DFT results

Compound, Space group, Case, Theory, Remark, Result, observed
BaLaRh2Ge2, P4mm, -, LDA, doubtful: it includes the strain energy of another functional's geometry, energy of formation -0.7 eV per atom, -
Mg3Hg2ZnS6, P3m1, -, HSE06, -, volume 23 Å³ per atom, -
K5AuP2, R-3m, -, PBEsol, -, bulk modulus 22 GPa, -
lithium metaborate, Cc, -, MACE-MPA-0 (machine-learned potential), -, volume 10 Å³ per atom, LiBO2 (P21/c): volume 9.26 Å³/atom (diffraction)
Ba2MnTeO6, Fm-3m, "(001) plane strained biaxially by +1.5%, remaining dimensions unchanged", HSE06, not the ground state, net moment 0.5 μB per atom, -
Ba2GaNbO6, Fm-3m, (111)-plane biaxial strain: +1.5%, CHGNet 0.3.0 (machine-learned potential), -, volume 14 Å³ per atom, -
GaAl2B2N5, Imm2, -, PET-OMAD-S (machine-learned potential), -, shear modulus (Hill average) 153.6 GPa; Young's modulus (Hill average) 381.3 GPa; Poisson's ratio (Hill average) 0.242; Vickers hardness (empirical estimate) 23.19 GPa; longitudinal speed of sound in a polycrystal 10.43 km/s; transverse speed of sound in a polycrystal 6.087 km/s, -
MgZnSeS, P1, (001)-plane biaxial strain: -2.4%, PBEsol, -, "energy relative to the unstrained cell 6.854 meV/atom; mean in-plane stress, positive in tension -2.055 GPa", -
In3AlSb4, R3m, -, GW (G0W0@r²SCAN), -, calculated smallest direct gap 0.770 eV, -
InGeSn4Te6, C2/m, -, PET-OMat-S (machine-learned potential), -, bulk modulus 38 GPa, -
NaAuF2, P63/mmc, on the lattice of NaAgF2, HSE06, -, calculated band gap 1.6 eV, -
HgAl2PbCl4, C2/m, -, PBEsol, -, density of states within about 0.2 eV of the Fermi level 0.233 states/eV per atom, -
Sc4TiNbIn6, I4/mmm, -, PBEsol, -, energy of formation -0.4 eV per atom, -
PtCu2, Fm-3m, cell parameters taken from PtAl2, HSE06, -, density of states within about 0.2 eV of the Fermi level 0.282 states/eV per atom; mean Fermi velocity 4.115 10⁵ m/s, -
Cu2GeS2Se, Imm2, -, r2SCAN, -, lattice constant a 3.830 Å; lattice constant b 11.26 Å; lattice constant c 5.378 Å; density 4.907 g/cm³; mean distance to the nearest neighbour 2.280 Å; shortest distance from Ge to its first shell of neighbours 2.225 Å, -
Ti6HfAl, P-6m2, (0001)-plane biaxial strain: -0.5%, r2SCAN, -, strain normal to the (0001) plane 0.334 %, -